Calculated properties

According to PBEsol, rock-salt TmP (remark: doubtful: the cells may be in different spin or electronic states, so their differences needn't come from the stated change) has a net magnetic moment of 0.8 μB/atom.
At the PBE level, orthorhombic CdMnTe2 (cadmium manganese telluride) in #31 (remark: not the ground state) shows a net magnetic moment of 1.2 μB/atom.
According to vdW-DF-cx, tetragonal Fe8Co7Ni intermetallic in #123 (+1% biaxial strain in the (001) plane) has a net magnetic moment of 2.2 μB/atom.
According to PBEsol, tetragonal Fe6CoPdNi2 intermetallic in #99 (+1.5% uniaxial strain along [100]) has a net magnetic moment of 1.9 μB/atom.
At the PBE level, hexagonal CuIn2GeO6 in #187 shows a net magnetic moment of 0.1 μB/atom.
At the PBE+U level, orthorhombic KBaCoO3 (potassium barium cobalt oxide) in #64 shows a net magnetic moment of 0.0 μB/atom.
At the r²SCAN level, cubic ThDy intermetallic in #221 (remark: not the ground state) shows a net magnetic moment of 2.3 μB/atom.
According to PBE+U, orthorhombic Gd4CuCoO8 (gadolinium copper cobalt oxide) in #65 has a net magnetic moment of 2.1 μB/atom.
According to PBE+U, orthorhombic Eu2Zn3Ge (europium zinc germanide) in #26 has a net magnetic moment of 2.4 μB/atom.
According to PW91, orthorhombic Fe2CoPt2Ru3 intermetallic in #25 (on the lattice of Fe2CoPt2Ni3) has a net magnetic moment of 0.6 μB/atom.
At the vdW-DF level, monoclinic Cs2Ni2Cl3I3 in #8 (spins alternating (001) planes) shows a net magnetic moment of 0.0 μB/atom.
At the PBEsol level, MgMn in Pm-3m (on the lattice of LiMg) shows a net magnetic moment of 1.9 μB/atom.
According to PBE, orthorhombic CrSbO4 in #63 (remark: not the ground state) has a net magnetic moment of 0.5 μB/atom.
According to r²SCAN, a sheet of V2Se3Te (-2.4% biaxial strain in its plane) has a net magnetic moment of 0.3 μB/atom.
In the lab, unstrained Fe0.25Co0.25Ni0.25Pd0.25 (alloy, Fm-3m) shows a saturation moment per atom of 1.478 μB (magnetization isotherm at 50 K). According to PBEsol, orthorhombic FeCoPdNi intermetallic in #47 (+3% biaxial strain in the (100) plane) has a net magnetic moment of 1.4 μB/atom.
According to PBEsol, orthorhombic MnCu7Sb4 (manganese copper antimonide) in #38 has a net magnetic moment of 0.3 μB/atom.
At the PBE level, MoNiSi in F-43m shows a net magnetic moment of 0.5 μB/atom.
According to r²SCAN, tetragonal MnFeCo3Ni3 intermetallic in #115 has a net magnetic moment of 1.8 μB/atom.
At the PBE level, CrFeP in Pnma shows a net magnetic moment of 0.0 μB/atom.
According to PBEsol, trigonal CoCu intermetallic in #164 has a net magnetic moment of 0.8 μB/atom.
At the PBEsol level, Heusler Cu2CoSn shows a net magnetic moment of 0.2 μB/atom.
As measured, unstrained Fe0.25Co0.25Ni0.25Pt0.25 (alloy, Fm-3m) has a saturation moment per atom of 1.456 μB (50 K, isothermal magnetization curve). According to PBEsol, orthorhombic FeCoPtNi intermetallic in #25 (-0.8% uniaxial strain along [010]) has a net magnetic moment of 1.4 μB/atom.
At the LDA level, tetragonal Na5NiSC2 in #123 (on the lattice of Na5NiSO2) shows a net magnetic moment of 0.1 μB/atom.
At the PBEsol level, rhombohedral CeO (cerium oxide) in #160 (remark: not the ground state) shows a net magnetic moment of 0.1 μB/atom.
According to PBE+U, orthorhombic WCrO4 (tungsten chromium oxide) in #65 has a net magnetic moment of 0.7 μB/atom.
Experiment gives MnNi2Sb (Fm-3m) a saturation moment per atom of 0.8175 μB (low-temperature magnetization). According to r²SCAN, Heusler MnNi2Sb in #225 has a net magnetic moment of 1.1 μB/atom.
At the LDA (VWN) level, CoCu2Al2 in R3m shows a net magnetic moment of 0.2 μB/atom.
At the PBEsol level, tetragonal La3RuAl2O9 (lanthanum ruthenium aluminum oxide) in #123 (remark: doubtful) shows a net magnetic moment of 0.0 μB/atom.
At the LDA level, trigonal TaMo2ReS8 (tantalum molybdenum rhenium sulfide) in #156 shows a net magnetic moment of 0.0 μB/atom.
Experimentally, Mn3Ge (D0_22, I4/mmm) has a saturation moment per atom of 0.23 μB (298 K, composition Mn3.4Ge). According to BLYP, cubic Mn3Ge (manganese germanide) in #221 has a net magnetic moment of 1.3 μB/atom.
According to PBE, orthorhombic Fe3Pd intermetallic in #65 (at 3 GPa) has a net magnetic moment of 2.1 μB/atom.
According to PBE+U, triclinic NaFe2Ge3O9 in #2 has a net magnetic moment of 0.1 μB/atom.